First-principles data

GaCuLaCa in F4̄3m, cubic
functional: DFT-PBEsol
bulk modulus B0: 53 GPa

gallium monoarsenide in P4₂/mnm, tetragonal, +1.2% (001) biaxial strain
functional: DFT-PBEsol
atomic volume: 25 Å3/atom
experimental value: unstrained GaAs (F-43m): volume 22.59 Å³/atom (diffraction)

Bi₂Mg₂RbCs in P4mm, tetragonal
functional: MACE-MPA-0 (machine-learned potential)
bulk modulus B0: 17 GPa

Ir₂RhNb in P4/mmm, tetragonal
functional: DFT-PBEsol
remark: without LO-TO splitting
highest phonon wavenumber at q = 0 (without LO–TO splitting): 207 cm⁻¹

Mg2Y3Ag in P4/mmm
functional: DFT-PBEsol
remark: without LO-TO splitting
highest phonon wavenumber at q = 0 (without LO–TO splitting): 230 cm⁻¹

Ti₂TaSiC₄ in P3m1, trigonal, -2.4% strain along [0001], no Poisson relaxation
functional: DFT (LDA)
density of states within about 0.2 eV of the Fermi energy: 0.284 states/eV per atom
E_strained − E_unstrained: 6.390 meV/atom
stress along the uniaxial loading direction (positive for tension): -6.996 GPa

Ag6Al in C2/m
functional: DFT-PBEsol
density of states within about 0.2 eV of the Fermi energy: 0.282 states/eV per atom
Voigt–Reuss–Hill shear modulus: 33.38 GPa
VRH-averaged elastic modulus E: 91.59 GPa
Poisson's ratio (Hill): 0.372
longitudinal sound velocity vl (polycrystalline): 4.099 km s⁻¹
polycrystalline transverse sound velocity: 1.851 km s⁻¹

ZnAgCuSiSTe₃ in P1, triclinic, +0.8% (001) biaxial strain
functional: MACE-MPA-0 (machine-learned potential)
atomic volume: 27 Å3/atom

Fe₂LaCaC₂ in Imma, orthorhombic
functional: DFT-PBEsol
E_form: -0.2 eV atom⁻¹

Al₂CuNi in P4/mmm, tetragonal, using the NiPtAl₂ cell parameters
functional: DFT-r2SCAN
magnetic moment: 0.0 μB/atom

In₆Te₅S in Cm, monoclinic
functional: r2SCAN+D3(BJ)
atomic volume: 35 Å3/atom

AlMoTi in P6₃/mmc, hexagonal
functional: SCAN+rVV10
density of states within about 0.2 eV of the Fermi energy: 0.515 states/eV per atom

AlCu₃Y₂ in Cm, monoclinic
functional: AM05
density of states within about 0.2 eV of the Fermi energy: 0.671 states/eV per atom

TiNb2CN2 in P3m1
functional: BEEF-vdW
remark: doubtful: the cells may be in different spin or electronic states, so their differences needn't come from the stated change
density of states within about 0.2 eV of the Fermi energy: 0.497 states/eV per atom

ScAsO₃ in R3m, rhombohedral
functional: DFT-r2SCAN
lowest Γ-point phonon frequency excluding acoustic modes (imaginary reported as negative): 181.4 cm⁻¹
ε∞ (isotropic average): 3.747
direction-averaged n(0): 1.936
Δn (ne − no): -0.126

PtTe in P6₃/mmc, hexagonal
functional: r2SCAN-L
density of states within about 0.2 eV of the Fermi energy: 0.587 states/eV per atom
mean carrier speed at the Fermi energy: 5.899 10⁵ m/s

GeSnSSe in Cm, monoclinic
functional: DFT-PBEsol
cell length a: 13.79 Å
lattice constant b: 3.962 Å
lattice parameter c: 8.347 Å
ρ: 5.483 g/cm³
mean NN distance: 2.554 Å
β (conventional cell): 126.6 °

AlSc₂N₃ in I4/mmm, tetragonal, -1% (001) biaxial strain
functional: TM
atomic volume: 10 Å3/atom

GaAlIn2As4 in P2/m
functional: PET-MAD-S 1.6 (machine-learned potential)
atomic volume: 21 Å3/atom

Sn₂Ag₂Sr₃P₄ in P3̄m1, trigonal
functional: DFT-r2SCAN
remark: without LO-TO splitting
highest phonon wavenumber at q = 0 (without LO–TO splitting): 291 cm⁻¹

AuNiHfTi in P4mm, tetragonal
functional: SevenNet-l3i5 (machine-learned potential)
E_form: -0.4 eV atom⁻¹

HgMg₃Te₄ in P4̄3m, cubic
functional: DD-RSH-CAM
theoretical band-gap energy: 2.3 eV

GaTlMg₂Li₂O₆ in C2, monoclinic, -0.75% (001) biaxial strain
functional: DD-r2SCANH
theoretical Eg^dir: 4.714 eV

SnCu₂S₂Se in Imm2, orthorhombic
functional: DFT-r2SCAN
ρ: 5.123 g/cm³
mean NN distance: 2.345 Å
cell length a: 3.942 Å
lattice constant b: 11.67 Å
lattice parameter c: 5.477 Å
average Sn-site bond length (4 nearest neighbors): 2.519 Å

Rb4OCl2 in I4/mmm
functional: DFT (LDA)
remark: doubtful: the gap is so narrow that the bands may be inverted
average electron effective mass: 0.36 m_e

Al₂SrC₂ in P3̄m1, trigonal, -0.5% (0001) biaxial strain
functional: PET-OMat-S (machine-learned potential)
atomic volume: 14 Å3/atom

BaPdO3 in C2/m
functional: DFT (LDA)
E_form: -1.8 eV atom⁻¹

Hf₃O in R3̄c, rhombohedral
functional: r2SCAN+SOC
density of states within about 0.2 eV of the Fermi energy: 0.284 states/eV per atom

HfSi₅C₆ in R3, rhombohedral, +3% (0001) biaxial strain
functional: CHGNet 0.3.0 (machine-learned potential)
E_strained − E_unstrained: 14.76 meV/atom
average in-plane stress (σxx + σyy)/2 (tensile > 0): 7.713 GPa

CuTiSc in P4/nmm, tetragonal
functional: PET-OMAD-S (machine-learned potential)
bulk modulus B0: 91 GPa

Ag2ZnSnS4 in Pc
functional: DFT-HSE06
E_form: -0.5 eV atom⁻¹

SnAuW₄C₂ in P6̄m2, hexagonal
functional: rVV10
density of states within about 0.2 eV of the Fermi energy: 0.795 states/eV per atom